| Compound | Space group | Case | expt. | Functional | Volume per atom [Å³ per atom] |
|---|---|---|---|---|---|
| InAu₆Sb | I4/mmm | - | - | WC | 18.9 |
| MgRb₂IBr₃ | Immm | pressure: 4.5 GPa | - | PBEsol | 30.9 |
| Pd₈Mo | I4/mmm | (001) in-plane biaxial strain of +1.5% | - | HSE06 | 14.9 |
| Al₅PSb₄ | I4̄ | pressure: 1.5 GPa | - | HSE06 | 26.7 |
| CoRu₅Ta₂ | P4/mmm | (100) in-plane biaxial strain of +1.5% | - | PET-OMat-S (machine-learned potential) | 14.5 |
| In₃PAsSb | Pm | - | - | PET-OMAD-S (machine-learned potential) | 29.2 |
| In3Al3P5Sb | P3m1 | - | - | r2SCAN | 24.3 |
| C6H10Te6 | C2 | at 6 GPa | - | r²SCAN+D3(BJ) | 12.9 |
| FeLiO₃ | R3̄ | - | - | HSE06 | 9.4 |
| FePbIn₂Cl₆ | R3̄ | - | - | PBEsol | 27.0 |
| Ni5GaP | P4/mmm | - | - | PBEsol | 11.2 |
| PtCoU₂Ge | Pmc2₁ | - | - | PET-OMat-S (machine-learned potential) | 18.2 |
| ZnCuSrAs₂ | F222 | F222 configuration | - | PET-OMAD-S (machine-learned potential) | 19.7 |
| Ga3AlNP3 | Amm2 | - | - | GAM | 18.3 |
| V5Ni | P63/mmc | - | - | PBEsol | 12.8 |
| Pd₉Mn₇ | I4/mmm | - | - | HSE06 | 15.3 |
| CuPtBa₂ | R3m | (0001) in-plane biaxial strain of -1.5% | - | PET-OMat-S (machine-learned potential) | 36.7 |
| ZnNi₂Hf | P4/mmm | - | - | r2SCAN | 13.8 |
| Au2CdSiS4 | I-42m | - | - | r2SCAN | 22.0 |
| monoclinic benzene (C₆H₆) | P2₁/c | - | volume = 8.31 Å³/atom (120 K, diffraction) | LDA | 8.4 |
| Hg₂GeS₄ | I4̄2m | - | - | r2SCAN | 25.5 |
| Mg2BeCd3Te6 | P3m1 | -0.5% biaxial strain in the (0001) plane | - | PET-MAD-S 1.6 (machine-learned potential) | 32.4 |
| Al₃B₂P₅ | I4̄m2 | - | - | SCAN | 16.6 |
| Cu₂RhIrMo₄ | P4/mmm | - | - | HSEsol | 13.7 |